When V9Ti2Re (Cmmm, no. 65) is calculated with OFR2 (remark: doubtful: it includes the strain energy of another functional's geometry), the mixing enthalpy with respect to P4/mmm V3Re and P4/mmm V3Ti is -1.307 meV/atom.

We ran DD-RSH-CAM on ordered Mg0.25Hg0.25Zn0.5S (R3m, no. 160) (biaxial ε_∥ = -1.2%, (0001) plane) and found that its calculated direct band gap is 2.459 eV.

When Sr3Mn2O8 (R-3m, no. 166) is calculated with DFT (r2SCAN), the magnetic moment is 0.3 μ_B/atom.

In the lab, In3PAs2 (alloy, F-43m) shows a band gap of 0.7 eV (0 K, transmission edge and photoluminescence). We ran DFT-LDA on In3PAs2 (P63mc) and found that its calculated electronic band gap is 0.0 eV.

We ran DFT (r2SCAN) on ZrMo3Ge2 (I4mm, no. 107) and found that its D_calc is 8.517 g/cc, its average nearest-neighbor distance is 2.683 Å, its unit-cell parameter a is 3.889 Å, its unit cell dimension c is 13.52 Å and its average distance from the Mo site to the atoms in its nearest-neighbour shell is 2.733 Å.

We ran DFT (r2SCAN) on Ba2Cd2As2O (I4/mmm, no. 139) and found that its lowest zone-center optical phonon frequency (negative if imaginary) is 27.29 cm-1.

When CaMnF6 (R-3) (+1.5% biaxial strain in the (0001) plane) is calculated with r2SCAN+rVV10 (remark: doubtful: it relaxed to a cell whose proportions differ from the given one's by over 8%), the V/N is 13 Å^3/atom.

We ran DFT-LDA on ordered Ge0.25Si0.75 (R3m, no. 160) (biaxial ε_∥ = +0.8%, (0001) plane) and found that its V/N is 21 Å^3/atom.

When lithium zinc orthophosphate (I-4, no. 82) is calculated with hybrid DFT (HSE06), the calculated electronic band gap is 6.2 eV.

We ran hybrid DFT (HSE06) on KCuS (Pnma, no. 62) and found that its formation energy is -0.9 eV atom⁻¹.

We ran DFT (PBEsol) on Be3ZnS2Se2 (R3m, no. 160) and found that its static k value is 8.

When Mn2Fe7 (P-31m, no. 162) is calculated with DFT (PBEsol) (remark: not the ground state; doubtful), the formation energy is 0.0 eV atom⁻¹.

We ran OFR2 on SrYAl4 (I-4m2, no. 119) and found that its density of states within about 0.2 eV of the Fermi energy is 0.658 states/eV per atom.

We ran DFT (r2SCAN) on IrGa (Pnma) and found that its density of states within about 0.2 eV of the Fermi energy is 0.461 states/eV per atom.

We ran hybrid DFT (HSE06) on Ba4CuZn (P4/mmm, no. 123) and found that its V/N is 43 Å^3/atom.

We ran DFT (PBEsol) on Sc2AlTl (Fm-3m, no. 225) (remark: without LO-TO splitting) and found that its ω_max(Γ) is 240 cm-1.

We ran DFT (r2SCAN) on ordered CdAs0.25P1.75 (P2, no. 3) and found that its incompressibility is 52 GPa.

When ordered Sc0.25Ga0.25Al0.5N (P-42m, no. 111) is calculated with DFT (PBEsol), the calculated electronic band gap is 3.0 eV.

When TiV2Ga3 (Cmmm, no. 65) is calculated with hybrid DFT (HSE06), the θ_D^el is 486.5 K.

When La2PdCuGe2 (P-6m2, no. 187) (at 3 gigapascals) is calculated with hybrid DFT (HSE06), the density of states within about 0.2 eV of the Fermi energy is 0.392 states/eV per atom.

When cadmium carbodiimide (R-3m, no. 166) is calculated with HSEsol, the calculated electronic band gap is 3.5 eV.

In experiments on Si (Cmcm), the band gap is 1.3 eV (Si24, orthorhombic, direct, approximate value). We ran DD-r2SCANH on open-framework elemental silicon (Si24) and found that its calculated electronic band gap is 1.1 eV.

We ran DFT (r2SCAN) on RhAsO4 (Cmmm, no. 65) and found that its V/N is 10 Å^3/atom.

We ran DFT (r2SCAN) on RbHgBiBrCl5 (P1, no. 1) and found that its mean high-frequency relative permittivity is 3.081 and its orientationally averaged refractive index in the long-wavelength limit is 1.755.

We ran DFT (r2SCAN) on delafossite PdCoO2 (R-3m, no. 166) (biaxial ε_∥ = +2.4%, (0001) plane) and found that its ε_⊥ (normal to the (0001) plane) is -1.097 %.

We ran r2SCAN+rVV10 on Nb2IrCo3 (R-3m, no. 166) and found that its V/N is 13 Å^3/atom.

We ran HSE06+D3(BJ) on Ga2S5 (C2/m, no. 12) and found that its reciprocal of the direction-averaged inverse hole effective mass is 0.455 m₀, its polycrystalline shear modulus in the Voigt-Reuss-Hill approximation is 19.07 GPa, its Young's modulus E in the Hill approximation is 46.40 GPa, its maximum zone-centre vibrational frequency of the computational cell is 433.5 cm-1 and its Poisson's ratio (Hill) is 0.217.

When AuCaBi (F-43m) is calculated with rev-vdW-DF2, the density of states within about 0.2 eV of the Fermi energy is 0.128 states/eV per atom.

We ran vdW-DF3-opt2 on HfZrSiGeO8 (I-4m2) and found that its C33 is 448.0 GPa, its C44 is 93.42 GPa, its maximum zone-centre vibrational frequency of the computational cell is 953.3 cm-1, its Poisson's ratio (Hill) is 0.306, its longitudinal acoustic velocity (polycrystalline average) is 7.480 km s⁻¹ and its transverse wave speed c_T in a polycrystalline solid is 3.952 km s⁻¹.

We ran DFT (r2SCAN) on In6NP2As3 (P3m1, no. 156) (remark: without LO-TO splitting) and found that its ω_max(Γ) is 501 cm-1.

We ran DFT (r2SCAN) on TaNi2Si3 (P-4m2, no. 115) and found that its lowest zone-center optical phonon frequency (negative if imaginary) is 146.5 cm-1.

We ran DFT (PBEsol) on Mg2PtAl (P6_3/mmc, no. 194) and found that its incompressibility is 96 GPa.